First-principles data

r2SCAN predicts that ScAg₂O₄ (No. 88) has a crystal density of 6.662 g/cm3, an average nearest-neighbor distance ⟨d_NN⟩ of 2.086 Å, an a-axis lattice constant of 5.744 Å, a cell parameter along the c axis of 9.811 Å and a ⟨d⟩ from the Ag site to its 4 NNs of 2.075 Å. PBEsol gives Sr₂Ag₂PSb (No. 187) (+3% biaxial strain parallel to (101̄0)) a cell parameter along the c axis of 8.605 Å, a crystal density of 5.758 g/cm3, an average nearest-neighbor distance ⟨d_NN⟩ of 2.830 Å, a shortest Sr–neighbor distance in the first coordination shell of 3.256 Å, a maximum distance from Sr to its first-shell neighbors of 3.528 Å and an out-of-plane strain normal to (101̄0) of -1.834 %. LDA predicts that CoAg₄Cu₃ (No. 156) (under biaxial strain of +1.5% in the (101̄0) plane, other dimensions fixed) has a DOS within ~0.2 eV of E_F of 0.567 states/eV per atom, a degree of spin polarisation around E_F of -47.12 % and a maximum spin magnetic moment on a single atom of 1.755 μB. WC predicts that V₂N (No. 136) has a V/N of 10.5 Å³/atom. HSE06 predicts that GeBi₂Te₄ (No. 166) (uniaxially strained by -2.4% along [112̄0]) has a calculated smallest valence-to-conduction band gap at the same k-point of 1.018 eV. Experiment gives unstrained GeBi2Te4 (R-3m) a band gap of 0.23 eV. r2SCAN gives Nb₂V₃Mo (No. 166) (-2% biaxial strain parallel to (0001)) (remark: doubtful: the average over energy may be far from the value at the Fermi level itself, and can even change the other way) a DOS within ~0.2 eV of E_F of 0.654 states/eV per atom. PBEsol+U+SOC predicts that MnS6F2 (C2/m) (spins ferromagnetic) has a net magnetic moment μ of 0.56 Bohr magnetons per atom. r2SCAN gives In₄C₃ (No. 166) an a-axis lattice constant of 3.748 Å, a cell parameter along the c axis of 29.34 Å, a crystal density of 6.913 g/cm3, an average nearest-neighbor distance ⟨d_NN⟩ of 2.235 Å, a shortest C–neighbor distance in the first coordination shell of 2.190 Å and a maximum distance from C to its first-shell neighbors of 2.453 Å. BEEF-vdW predicts that HfVS₃Se (No. 6) (remark: doubtful: it includes the strain energy of another functional's geometry) has a formation enthalpy of -1.13 eV/atom. r2SCAN predicts that LaAgIn₂Al (No. 119) has a formation enthalpy of -0.42 eV/atom. WC gives Cu3In2Bi (Amm2) (at 10 GPa) a DOS within ~0.2 eV of E_F of 0.321 states/eV per atom. HSE06 predicts that Co2PtPd (Pmmm) (on the lattice of Co2PtCu) has a calculated bandgap energy of 0.00 eV. HSE06 predicts that ZrSiO4 (Cmmm) has a calculated smallest valence-to-conduction band gap at the same k-point of 3.033 eV. SCAN+rVV10 predicts that Ta3Si4Ge2 (C2) has a calculated bandgap energy of 0.00 eV. PBEsol predicts that BaZn₂O₃ (No. 71) has a crystal density of 6.663 g/cm3, an average nearest-neighbor distance ⟨d_NN⟩ of 2.127 Å, an a-axis lattice constant of 3.495 Å, a b of 4.309 Å, a cell parameter along the c axis of 10.46 Å and a ⟨d⟩ from the Ba site to its 8 NNs of 2.798 Å. BEEF-vdW predicts that Mo₂Zn₂C (No. 194) has a V/N of 15.0 Å³/atom. r2SCAN gives URe2 (Cmcm) an a-axis lattice constant of 5.841 Å, a b of 8.899 Å, a cell parameter along the c axis of 8.255 Å, a crystal density of 18.90 g/cm3, an average nearest-neighbor distance ⟨d_NN⟩ of 2.611 Å and a shortest U–neighbor distance in the first coordination shell of 2.698 Å. As measured, it has a = 5.6, b = 9.18, c = 8.46 Å (diffraction, on the paper's own axes). PET-OMat-S+D3(BJ) (machine-learned potential) gives C₁₈H₁₂N₂O₂ (No. 5) (pressurized to 2 GPa) a min. optical phonon freq. at Γ (imag. as negative) of 50.18 cm-1. r2SCAN predicts that Sc₂FeRu₃C₂P₂ (No. 8) has a calculated bandgap energy of 0.00 eV. HSE06 predicts that InGa₆P₃As₄ (No. 160) (+1% biaxial strain parallel to (0001)) has a calculated smallest valence-to-conduction band gap at the same k-point of 1.436 eV. PET-OMat-S+D3(BJ) (machine-learned potential) predicts that GaAlSe₃ (No. 36) (remark: without LO-TO splitting) has a maximum zone-center phonon frequency (no LO-TO splitting) of 338 cm-1. WC predicts that Os₂Co₃Ge (No. 164) has a DOS within ~0.2 eV of E_F of 1.284 states/eV per atom, a degree of spin polarisation around E_F of -25.92 % and a maximum spin magnetic moment on a single atom of 0.657 μB. OFR2 gives CrMoIr₂ (No. 10) a calculated bandgap energy of 0.00 eV. PBEsol predicts that MoPb₃S₆Se₂ (No. 12) has a DOS within ~0.4 eV of E_F of 0.631 states/eV per atom. r2SCAN predicts that Ga₂Al₅P₄As₃ (No. 160) (fixed In₂Al₅P₄As₃ cell) has an average nearest-neighbor distance ⟨d_NN⟩ of 2.444 Å and a ⟨d⟩ from the Ga site to its 4 NNs of 2.465 Å. r²SCAN+SOC gives MgSc2SnN4 (Pmm2) a V/N of 13.3 Å³/atom. PBEsol predicts that PbHg₃SSe₃ (No. 156) (-3% biaxial strain parallel to (0001)) has a V/N of 29.1 Å³/atom. PBEsol predicts that GaAl₇P₂As₆ (No. 6) has a calculated bandgap energy of 1.30 eV. PBEsol gives Ba₂OTe (No. 129) an average electron effective mass of 0.35 mₑ. SCAN+rVV10 predicts that SrCoNiP₂ (No. 5) has a net magnetic moment μ of 0.23 Bohr magnetons per atom. r2SCAN gives W₅Sb₄ (No. 87) a formation enthalpy of 0.34 eV/atom. PBEsol gives Ni₃AgCuAl₃ (No. 25) a DOS within ~0.2 eV of E_F of 0.466 states/eV per atom.